Calculated properties

| Compound | Space group | System | Theory | Remark | Result | measured |
|---|---|---|---|---|---|---|
| HfTiN₂(100) surface | No. 129 | 4.7 Å thick | PET-OMAD-S (machine-learned potential) | - | surface energy per unit area 2.96 J/m^2 | - |
| In₂Ga₂Se₃Te | No. 156 | In_Te[0], 32 atoms per supercell | PBE+D3(BJ) | - | theoretical HOMO-LUMO energy gap ΔE_HL 0.000 eV | - |
| rock salt calcium selenide(001) surface | - | 11.8 Å thick | DFT (PBEsol) | - | electron affinity (EA) 2.75 eV | CaSe (Fm-3m): electron affinity 2.32 eV (temperature dependence of conductivity and thermionic emission) |
| W₄CrMoN₆ | No. 1 | - | DFT (r2SCAN) | doubtful: it includes the strain energy of another functional's geometry | formation energy from the elements -0.34 eV per atom | - |
| Al₃NPAs(112̄0) surface | No. 156 | 3.7 Å thick | PET-OMat-S (machine-learned potential) | - | surface energy per unit area 0.25 J/m^2 | - |
| BiSbSTe₂ | No. 160 | 2D sheet, 2L | DFT (LDA) | doubtful | E_vac − E_VBM 5.15 eV | - |
| Ge₂Hf₃SiN₈ | No. 6 | - | DFT (PBEsol) | doubtful: the cell and its end members may not have kept one structure | enthalpy of mixing ΔH_mix from the P21/m end members GeSi₂N₄ and GeHf₂N₄ 80.5 meV atom⁻¹ | - |
| SrHfBiSb₅ | No. 123 | - | DFT (PBEsol) | - | V/N 26.7 Å³/atom | - |
| rock salt hafnium nitride(001) surface | - | 13.5 Å thick | BLYP | - | work function φ 1.67 eV | HfN (Fm-3m): work function 3.7 eV |
| Al₃P₂As | No. 156 | - | DFT (PBEsol) | without LO-TO splitting | highest-frequency Γ mode without LO–TO splitting 434 cm^-1 | - |
| Na₂LiF₃(101̄0) surface | No. 164 | 5.5 Å thick | DFT (PBE) | - | surface energy per unit area 0.53 J/m^2 | - |
| In₂Al₂N₃P(010) surface | No. 8 | 3.5 Å thick | DFT (r2SCAN) | - | E_vac − E_VBM 5.87 eV | - |
| rhombohedral molybdenum disulfide | - | 2D sheet, 1L | PET-OMAD-S+D3(BJ) (machine-learned potential) | - | formation energy from the elements -0.94 eV per atom | - |
| WN (tungsten mononitride) | No. 186 | (101̄0) surface, 7.6 Å thick | rev-vdW-DF2 | - | work function φ 4.62 eV | WN (phase not stated): work function 5 eV (capacitor top electrode material) |
| HfTiSi₂(112̄0) surface | No. 166 | 7.6 Å thick | DFT (r2SCAN) | - | electronic density of states near the Fermi level (within about 0.2 eV) 0.756 states/eV per atom | - |
| KAgBr₂(101̄0) surface | No. 164 | 7.3 Å thick | HSE06@PBE | - | electron affinity (EA) 2.84 eV | - |